First-principles data

compound & symmetry & case & functional & remark & result & measured \\
\hline
GaCrCo$_2$O$_6$ & #146 & -1.6% biaxial strain in the (0001) plane & HSE03 & - & largest atomic spin magnetic moment 2.808 μB; median ħω of optical transitions 4.223 eV & - \\
InPd$_6$V & #123 & at 5 GPa & WC & - & DOS near E$_F$ (about ±0.2 eV) 0.566 states/eV per atom; spin polarization near the Fermi level 42.39 %; largest atomic spin magnetic moment 0.549 μB & - \\
ZnCoTi$_6$ & #139 & - & DFT-r2SCAN & doubtful: it includes the strain energy of another functional's geometry & formation enthalpy -0.12 eV atom⁻¹ & - \\
AuCoLa$_2$C & #123 & - & r2SCAN+rVV10 & - & atomic volume 20.7 Å3/atom & - \\
Ru$_3$V$_5$ & #123 & +1.5% biaxial strain in the (001) plane & DFT-r2SCAN & - & DOS near E$_F$ (about ±0.2 eV) 1.075 states/eV per atom; energy difference ΔE with respect to the unstrained lattice 8.242 meV/atom; average of the two in-plane principal stresses (tension taken as positive) 6.695 GPa & - \\
PbGeSi3 & Imm2 & - & DFT-HSE06 & - & computed electronic band gap 0.39 eV & - \\
NiVO4 & C2/m & - & DFT-HSE06 & doubtful & computed electronic band gap 0.99 eV & - \\
Zr$_2$Sr$_2$N$_5$ & #123 & - & MACE-MPA-0 (machine-learned potential) & - & elastic stiffness constant C$_{11}$ 118.8 GPa; elastic stiffness constant C$_{12}$ 132.3 GPa; elastic stiffness constant C$_{13}$ 82.81 GPa; elastic stiffness constant C$_{33}$ 111.7 GPa; elastic stiffness constant C$_{44}$ 27.84 GPa & - \\
ZnHg$_2$Cd$_2$Se$_5$ & #119 & - & DFT-r2SCAN & - & a 4.275 angstrom; c-axis length 30.52 angstrom; density ρ 6.467 g/cm³; avg. NN distance r$_{NN}$ 2.609 angstrom & - \\
Ba2OTe & P4/nmm & -1% biaxial strain in the (001) plane & DFT-r2SCAN & - & onset of the high-absorption region (α ≥ 10/μm) 3.251 eV; optical reflectivity at a wavelength of 589 nm 17.72 %; refractive index at 589 nm 2.454; extinction coefficient k at 589 nm 0.001; refractive index at 193 nm 1.961; extinction coefficient k at 193 nm 1.624 & - \\
Ta2GaCl6 & C2/m & on the lattice of V2GaCl6 & rev-vdW-DF2 & - & DOS near E$_F$ (about ±0.2 eV) 0.081 states/eV per atom & - \\
CuBa$_2$O$_2$F$_2$ & #139 & at 4 GPa & DFT-r2SCAN & - & atomic volume 15.3 Å3/atom & - \\
Sn$_3$AgAu$_3$ & #8 & - & PET-OMat-S (machine-learned potential) & - & incompressibility 72 GPa & - \\
C18H10Cl2N2 & P21/c & - & rVV10 & doubtful & m$_e$* 3.60 mₑ & - \\
Y$_2$Cd$_3$O$_6$ & #160 & on the lattice of Mg3Y2O6 & evGW0@r2SCAN & - & computed smallest direct gap 2.056 eV & - \\
NiRu$_4$V$_5$ & #123 & - & PET-OMat-S (machine-learned potential) & - & lowest zone-center optical phonon frequency (negative if imaginary) 64.90 1/cm & - \\
CuScS2 & P-4m2 & on the lattice of CuInS2 & DFT-PBEsol & - & median ħω of optical transitions 3.541 eV & - \\
Cd$_2$Mg$_2$S$_3$Se & #160 & - & DFT-PBEsol & - & formation enthalpy -0.98 eV atom⁻¹ & - \\
TaRb$_3$Te$_4$ & #217 & - & AM05 & - & m$_e$* 0.80 mₑ & - \\
L12 GaFe$_3$ & #221 & -2.25% uniaxial strain along [111] & MN15-L & - & DOS near E$_F$ (about ±0.2 eV) 0.575 states/eV per atom; Fermi velocity averaged over the Fermi surface 3.658 10⁵ m/s; spin polarization near the Fermi level -44.61 %; largest atomic spin magnetic moment 2.706 μB & unstrained GaFe3 (Fm-3m): ordered moment = 1.7 μB (for Fe) \\
Co2WSi3 & P-4m2 & -0.8% biaxial strain in the (001) plane & DFT-r2SCAN & - & computed electronic band gap 0.18 eV & - \\
anosovite-type tantalum(V) nitride & - & - & DFT-PBEsol & - & atomic volume 12.7 Å3/atom & volume = 12.82 Å³/atom (diffraction) \\
Sn$_3$Pt$_2$ & #11 & +1.5% biaxial strain in the (010) plane & DFT-r2SCAN & - & DOS near E$_F$ (about ±0.2 eV) 0.347 states/eV per atom; average of the two in-plane principal stresses (tension taken as positive) 1.401 GPa & - \\
scandium arsenide & #194 & - & revTPSS & - & DOS near E$_F$ (about ±0.2 eV) 0.173 states/eV per atom; Fermi velocity averaged over the Fermi surface 4.940 10⁵ m/s & - \\
NbV2P & Cmcm & -3% biaxial strain in the (001) plane & DFT-r2SCAN & - & atomic volume 13.5 Å3/atom & - \\
cotunnite (lead(II) chloride) & #62 & +0.75% shear strain between [010] and [100] & DFT-PBEsol & - & computed electronic band gap 3.70 eV & unstrained PbCl2 (orthorhombic, Pnma): band gap = 4.88 eV (298 K) \\
C10H4F2O2S & Pnma & - & HSE06+D3 & - & computed smallest direct gap 4.673 eV; Hill-averaged shear modulus G$_H$ 5.24 GPa; Young's modulus (Voigt–Reuss–Hill average) 13.66 GPa; ν (Hill average) 0.304 & - \\
BiCu$_3$O$_6$ & #65 & - & DFT-r2SCAN & - & DOS near E$_F$ (about ±0.2 eV) 0.860 states/eV per atom & - \\
Pd$_3$CoGe$_2$ & #156 & - & DFT-r2SCAN & doubtful: it includes the strain energy of another functional's geometry & formation enthalpy -0.26 eV atom⁻¹ & - \\
Ca2VO4 & Pbam & spins ferromagnetic & r2SCAN+rVV10 & - & largest atomic spin magnetic moment 1.001 μB & - \\
SnZn$_3$Se$_4$ & #121 & - & DFT-HSE06 & - & computed smallest direct gap 2.137 eV & - \\
ZrSi$_5$N$_8$ & #216 & - & GFN1-xTB (tight binding) & - & ν (Hill average) 0.300; speed of sound (longitudinal, polycrystalline) 9.050 km s⁻¹; shear sound speed (polycrystalline) 4.835 km s⁻¹; Debye temperature Θ$_D$ from the average sound velocity 755.6 K & - \\